DFT results

LuAuGe (P63mc, no. 186); PBEsol; orientationally averaged unscreened plasma frequency: 1.686 eV; Drude plasma frequency for light polarized in the basal plane: 1.863 eV; Drude plasma energy ħω_p along the c axis: 1.260 eV; direction-averaged resistivity scaling figure of merit (ρ0λ): 80.83 10⁻¹⁶ Ω m²; ρλ figure of merit for basal-plane transport: 68.85 10⁻¹⁶ Ω m²; c-axis resistivity scaling figure of merit (ρ0λ): 123.9 10⁻¹⁶ Ω m²
B2 RhMg; rev-vdW-DF2; orientationally averaged unscreened plasma frequency: 6.940 eV; direction-averaged resistivity scaling figure of merit (ρ0λ): 7.789 10⁻¹⁶ Ω m²
B2 RuSi, uniaxial strain ∥ [110]: +0.75%; PBEsol; orientationally averaged unscreened plasma frequency: 5.599 eV; direction-averaged resistivity scaling figure of merit (ρ0λ): 17.64 10⁻¹⁶ Ω m²; strain energy per atom: 0.422 meV/atom; uniaxial tensile stress (negative in compression): 1.559 GPa
body-centered tetragonal In, under +4.5% shear between [001] and [100]; PBEsol (remark: doubtful: the k-mesh, or the interpolation on it, may be too coarse); orientationally averaged unscreened plasma frequency: 10.80 eV; direction-averaged resistivity scaling figure of merit (ρ0λ): 6.910 10⁻¹⁶ Ω m² [observed: unstrained In (I4/mmm): plasma energy 10.9 eV (unrestricted Drude plus two-Lorentz fit)]
RuMg (P-6m2, no. 187); r2SCAN; orientationally averaged unscreened plasma frequency: 5.575 eV; Drude plasma frequency for light polarized in the basal plane: 5.891 eV; Drude plasma energy ħω_p along the c axis: 4.882 eV; direction-averaged resistivity scaling figure of merit (ρ0λ): 7.708 10⁻¹⁶ Ω m²; ρλ figure of merit for basal-plane transport: 6.865 10⁻¹⁶ Ω m²; c-axis resistivity scaling figure of merit (ρ0λ): 10.21 10⁻¹⁶ Ω m²
TaMo3 (P4/mmm, no. 123), cell parameters taken from WMo3; PBEsol; orientationally averaged unscreened plasma frequency: 8.059 eV; Drude plasma frequency for light polarized in the basal plane: 8.051 eV; Drude plasma energy ħω_p along the c axis: 8.074 eV; direction-averaged resistivity scaling figure of merit (ρ0λ): 6.931 10⁻¹⁶ Ω m²; ρλ figure of merit for basal-plane transport: 6.930 10⁻¹⁶ Ω m²; c-axis resistivity scaling figure of merit (ρ0λ): 6.934 10⁻¹⁶ Ω m²
LiGa (Fd-3m); r2SCAN; orientationally averaged unscreened plasma frequency: 1.923 eV; direction-averaged resistivity scaling figure of merit (ρ0λ): 83.32 10⁻¹⁶ Ω m²